Calculated properties

compound & space group & case & functional & remark & result & measured \\
\hline
Cs$_2$TiBrI$_5$ & I4mm & - & PET-OMAD-S (machine-learned potential) & - & energy of formation -1.4 eV per atom & - \\
CuAlTe$_2$ & I$\bar{4}$2d & uniaxial [110] strain of +2.4%, laterally clamped & PBE & - & calculated smallest direct gap 0.893 eV & unstrained CuAlTe2 (chalcopyrite, I-42d): band gap = 2.06 eV (300 K) \\
SnReTe4 & P2/m & - & PBEsol & - & energy of formation 0.0 eV per atom & - \\
LaHg$_2$ & P6/mmm & (0001) biaxial strain, ε = -1% & r2SCAN & - & lattice constant a 4.966 Å; lattice constant c 3.726 Å; density 11.27 g/cm³; mean distance to the nearest neighbour 3.051 Å; shortest distance from La to its first shell of neighbours 3.419 Å; longest distance from La to its first shell of neighbours 3.726 Å & unstrained LaHg2 (AlB2 type, P6/mmm): a = 4.948, c = 3.633 Å (structure type tentative, X-ray diffraction) \\
ZnGeN$_2$ & P3m1 & - & MACE-MPA-0 (machine-learned potential) & - & volume 12 Å³ per atom & ZnGeN2 (Pna21): volume = 11.40 Å³/atom (diffraction) \\
PbTiO$_3$ & Amm2 & - & PBE0 & - & calculated smallest direct gap 4.197 eV & - \\
GeO$_2$ & P2$_1$3 & - & LDA & doubtful & mean distance to the nearest neighbour 1.740 Å; lattice constant a 7.141 Å; mean distance from the Ge site to its 4 nearest neighbours 1.748 Å & - \\
C & Fd$\bar{3}$m & (111) biaxial strain, ε = -0.5% & PBEsol & - & volume 6 Å³ per atom & unstrained C (Fd-3m): volume = 5.67 Å³/atom (323 K, diffraction) \\
MgZnO$_2$ & Pmm2 & P$\bar{4}$m2 atomic arrangement & SevenNet-l3i5 (machine-learned potential) & - & volume 12 Å³ per atom & - \\
Hg$_3$SeTe$_2$ & P3m1 & - & r2SCAN+rVV10 & - & calculated band gap 0.0 eV & - \\
Cr$_3$AlN & Pm$\bar{3}$m & - & PBEsol & - & volume 11 Å³ per atom & - \\
SnCSi2O8 & C2 & - & HSE06@PBE & - & calculated smallest direct gap 4.780 eV & - \\
InCuSn & I4/mmm & - & PBE+D3(BJ) & doubtful: it includes the strain energy of another functional's geometry & energy of formation 0.1 eV per atom & - \\
CsTe$_2$O$_6$ & R$\bar{3}$m & - & MACE-MPA-0 (machine-learned potential) & doubtful & elastic constant C44 47.82 GPa; Poisson's ratio (Hill average) 0.313; longitudinal speed of sound in a polycrystal 5.566 km/s; transverse speed of sound in a polycrystal 2.906 km/s; elastic Debye temperature 381.2 K & - \\
Sr$_2$HfTiO$_6$ & I4/m & - & revTPSS & doubtful & mean electron mass 0.77 electron masses & - \\
CuSbOS & R3m & under an applied pressure of 8 GPa & PBE & - & change in volume -9.497 % & - \\
Mn2CuSi2 & Pmma & - & PBE & - & volume 13 Å³ per atom & - \\
TiVO4 & I-4m2 & - & LDA & doubtful: the average over energy may be far from the value at the Fermi level itself, and can even change the other way & density of states within about 0.2 eV of the Fermi level 0.538 states/eV per atom; spin polarisation near the Fermi level 91.77 % & - \\
HfTaSe4 & - & sheet & PBEsol+SOC & - & density of states within about 0.2 eV of the Fermi level 0.381 states/eV per atom & - \\
PbSiGe2 & R3m & -1% uniaxial strain along [1-100] & PBEsol & - & calculated band gap 0.0 eV & - \\
SnGe2SiO8 & C2/m & - & MACE-MPA-0 (machine-learned potential) & - & shear modulus (Hill average) 129.8 GPa; Young's modulus (Hill average) 323.4 GPa; Poisson's ratio (Hill average) 0.246; longitudinal speed of sound in a polycrystal 8.107 km/s; transverse speed of sound in a polycrystal 4.706 km/s; elastic Debye temperature 723.6 K & - \\
ScInN2 & R-3m & -3% uniaxial strain along [0001] & r2SCAN & without LO-TO splitting & top optical phonon 611 cm⁻¹ & - \\
Fe$_6$TeSe$_5$ & R3 & under an applied pressure of 4 GPa & r2SCAN & - & volume 17 Å³ per atom & - \\
GeSi$_4$ & R$\bar{3}$m & -1.5% biaxial (0001) strain at constant perpendicular cell length & PBE & - & mean distance to the nearest neighbour 2.357 Å; shortest distance from Ge to its first shell of neighbours 2.375 Å; longest distance from Ge to its first shell of neighbours 2.411 Å & - \\
Ti$_3$Ta$_3$Al$_2$C$_4$ & P$\bar{3}$m1 & under +3% shear between [1$\bar{1}$00] and [0001] & PBEsol & - & calculated band gap 0.0 eV & - \\
TiSiO$_4$ & I4$_1$md & - & HSE06+D3(BJ)-ATM & - & calculated smallest direct gap 3.388 eV & - \\
GeSiO$_4$ & Cmmm & uniaxial [100] strain of +1.5%, laterally clamped & WC & - & calculated band gap 2.9 eV & - \\
Sr$_2$Pd$_2$Zn & C2/c & - & MACE-MPA-0 (machine-learned potential) & - & bulk modulus 43 GPa & - \\
YScIn$_2$N$_4$ & P2/m & uniaxial strain ∥ [100]: +1% & MACE-MPA-0 (machine-learned potential) & - & energy relative to the unstrained cell 0.699 meV/atom; uniaxial stress, positive in tension 1.692 GPa & - \\
AlInGa2O6 & P-3m1 & - & PBEsol & doubtful & hole mass (harmonic mean over directions) 1.710 m_e & - \\
orthorhombic AlCNa$_3$Se & Ima2, orthorhombic & - & PBEsol & - & energy of formation -0.1 eV per atom & - \\
WMoIrAg & Pmm2 & - & PET-OMat-S (machine-learned potential) & - & shear modulus (Hill average) 100.2 GPa; Young's modulus (Hill average) 264.3 GPa; Poisson's ratio (Hill average) 0.319; longitudinal speed of sound in a polycrystal 4.948 km/s; transverse speed of sound in a polycrystal 2.549 km/s; elastic Debye temperature 340.0 K & - \\